Calculations on Y2AgF8 [C2/m] with optB88-vdW yield a computed energy band gap of 0.0 eV.
With HSE06, we obtain for LaYO₃ [P3̄m1] (+2% [0001] uniaxial strain, lateral dimensions fixed) a computed lowest direct bandgap of 5.527 eV.
Calculations on NbIrPb [F4̄3m] with LDA yield a formation energy from the elements of -0.2 eV atom⁻¹.
Calculations on L12 TiPt3 [Pm-3m] (+2% uniaxial strain along [111]) with LAK yield a V/N of 16 Å^3/atom. Measurements on unstrained TiPt3 (Pm-3m) find a volume of 14.80 Å³/atom (diffraction).
Calculations on TaNb₃ [P4/nmm] with PBEsol (remark: without LO-TO splitting) yield a maximum zone-center phonon frequency (no LO-TO splitting) of 218 cm-1.
With SevenNet-0 (machine-learned potential), we obtain for SrAuGe3 [I4mm] a B_0 of 62 GPa.
With r2SCAN, we obtain for LuGa₂Ge₂ [I4/mmm] (at the lattice parameters of LaGa₂Ge₂) a mean nearest-neighbour distance of 2.707 Å and an average distance from the Lu site to its 18 nearest neighbors of 3.458 Å.
Calculations on In4AlP5 [I-4] with evGW0@r2SCAN yield a computed energy band gap of 1.9 eV. Experiment gives Al0.2In0.8P (P63mc) a band gap of 1.8 eV (nanostructure, 300 K, broad cathodoluminescence peak assigned to the shell).
Calculations on MgZnCuInS₄ [I4̄] with r2SCAN-L (remark: doubtful) yield a reciprocal of the direction-averaged inverse hole effective mass of 0.644 m_e.
Calculations on Ca2PdCu [Fm-3m] with PET-OMat-S (machine-learned potential) (remark: without LO-TO splitting) yield a maximum zone-center phonon frequency (no LO-TO splitting) of 209 cm-1.
Calculations on RuMoCN [Amm2] with AM05+SOC yield a computed energy band gap of 0.0 eV.
Calculations on NiSn [P6₃/mmc] (uniaxial strain ε = +0.75% along [0001]) with LDA (VWN) yield an electronic density of states near the Fermi level (within about 0.2 eV) of 0.535 states/eV per atom and an average Fermi velocity of 6.879 10⁵ m/s.